Calculated properties

VSnSe4 [No. 156] | PBE+D3(BJ) | magnetic moment: 0.2 Bohr magnetons per atom
tetragonal BaNi2As2, at 8 GPa | PBEsol | total density of states (TDOS) at EF: 0.722 states/eV per atom
Hg2SnSe2Te [No. 44] | PBE (remark: doubtful: it includes the strain energy of another functional's geometry) | enthalpy of formation: -0.2 eV atom⁻¹
PtPdSi2 [Pmn21], -3% uniaxial strain along [100] | PET-MAD-S 1.6 (machine-learned potential) | V/N: 15 A^3/atom
LaMnZn2 [No. 123], -3% [100] uniaxial strain | LDA | density of states N(E) averaged over approximately EF ± 0.2 eV: 0.807 states/eV per atom | spin polarization P close to the Fermi level: -10.48 % | largest on-site spin moment: 3.067 μ_B
beta-scandium | PBE | density of states N(E) averaged over approximately EF ± 0.4 eV: 2.261 states/eV per atom | arithmetic mean of the Voigt and Reuss shear moduli: 10.79 GPa | Young's modulus (Voigt–Reuss–Hill average): 30.35 GPa | energy with respect to the hexagonal close-packed structure: 104.2 meV atom⁻¹ | VRH Poisson's ratio: 0.406; vs lab value: Sc (hcp, P63/mmc): Young's modulus 75.5 GPa (polycrystal, 296 K); Sc (hexagonal, P63/mmc): shear modulus 29.1 GPa; Sc (α, P63/mmc): Poisson's ratio 0.279
InGaSSe [No. 187], -3% [1-100] uniaxial strain | PET-OMat-S+D3(BJ) (machine-learned potential) | V/N: 25 A^3/atom
Li3NbS4 [No. 215] | PBEsol | D_calc: 1.850 g/cc | mean nearest-neighbour distance: 2.357 Å | a: 6.011 Å | average distance from the Li site to its 4 nearest neighbors: 2.510 Å; vs lab value: Li3NbS4 (rock salt): density 2.92 g/cm³ (powder, mechanochemically prepared, may contain amorphous phase, gas pycnometry)
InPO3 [No. 155] | PBE | lowest Γ-point phonon frequency excluding acoustic modes (imaginary reported as negative): -410.7 cm⁻¹
CoPdGeSi [No. 99] | rev-vdW-DF2 | V/N: 14 A^3/atom
Nb4MoCN4 [No. 160] | PBE | V/N: 11 A^3/atom
Ti4CoAl7 [No. 47] | PBEsol (remark: not the ground state) | V/N: 15 A^3/atom
YCoGe2O7 [No. 67] | PBE+U | enthalpy of formation: -2.3 eV atom⁻¹
AlLi [P-6m2], on the lattice of AlZn | PBEsol | lowest Γ-point phonon frequency excluding acoustic modes (imaginary reported as negative): 213.4 cm⁻¹
ZrGe2N4 [No. 160] | PET-MAD-S 1.6 (machine-learned potential) | lowest Γ-point phonon frequency excluding acoustic modes (imaginary reported as negative): 95.97 cm⁻¹
palladium antimonide [No. 216] | WC (remark: doubtful: it includes the strain energy of another functional's geometry) | relative total energy (P63/mmc phase taken as zero): 465.6 meV atom⁻¹
Ge2As2Te5 [P3m1], P3m1 order with 29% unlike pairs | rev-vdW-DF2 | D_calc: 6.195 g/cc | mean nearest-neighbour distance: 2.871 Å | a: 4.144 Å | unit-cell edge length c: 33.64 Å; vs lab value: Ge2As2Te5 (trigonal, P-3m1): density 6.3 g/cm³ (X-ray density)
TlAu3O2 [No. 164] | GW (G₀W₀@LDA) | theoretical bandgap: 1.3 eV
MnFe3N [Pm-3m] | TPSS | magnetic moment: 2.2 Bohr magnetons per atom
TiRu2Al [P4/mmm] | PBE | V/N: 14 A^3/atom
AuAg3In2 [No. 187], +3.6% (0001) biaxial strain | PBEsol | theoretical bandgap: 0.0 eV
Sn2CSiO8 [No. 5], +3% (100) biaxial strain | PBE | V/N: 15 A^3/atom
2H-BaMnO3 [P63/mmc], +1.5% biaxial strain in the (0001) plane | PBEsol | largest on-site spin moment: 2.676 μ_B | strain energy: 3.658 meV atom⁻¹ | mean in-plane normal stress in the tension-positive convention: 3.032 GPa; vs lab value: unstrained BaMnO3 (P63/mmc): ordered moment 1.31 μB (for Mn, 1.7 K, neutron powder diffraction)
NaBS2 [Pmc21] | MACE-MPA-0 (machine-learned potential) | V/N: 22 A^3/atom; vs lab value: NaBS2 (R-3c): volume 20.65 Å³/atom (diffraction)
HfZrO4 [P4/nbm] | PBEsol (remark: doubtful) | orientationally averaged effective hole mass (harmonic average): 2.182 m_0
Sn2SeTe3 [Pm] | PBEsol | V/N: 30 A^3/atom
Nb4C3Hf [P63/mmc] | PBEsol | D_calc: 9.100 g/cc | mean nearest-neighbour distance: 2.301 Å | a: 3.121 Å | unit-cell edge length c: 25.36 Å | average distance from the Hf site to its 6 nearest neighbors: 3.119 Å
Cr3Ge [Pm-3m], -2.25% biaxial strain in the (111) plane, other dimensions held | PBEsol | density of states N(E) averaged over approximately EF ± 0.2 eV: 1.342 states/eV per atom | mean magnitude of the group velocity on the Fermi surface: 2.392 10⁵ m/s | strain energy: 21.64 meV atom⁻¹ | mean in-plane normal stress in the tension-positive convention: -13.46 GPa
tetragonal iron telluride [No. 129] | rev-vdW-DF2 | magnetic moment: 1.0 Bohr magnetons per atom
cubic double perovskite Sr2CdWO6, at 2 GPa | PBE | effective mass of electrons: 2.09 m_0
Al3CuS3Te2 [No. 189] | LDA | V/N: 27 A^3/atom
TaVO5 [No. 31], +3% (100) biaxial strain, out-of-plane dimension fixed | AM05 | theoretical minimum vertical band gap: 1.813 eV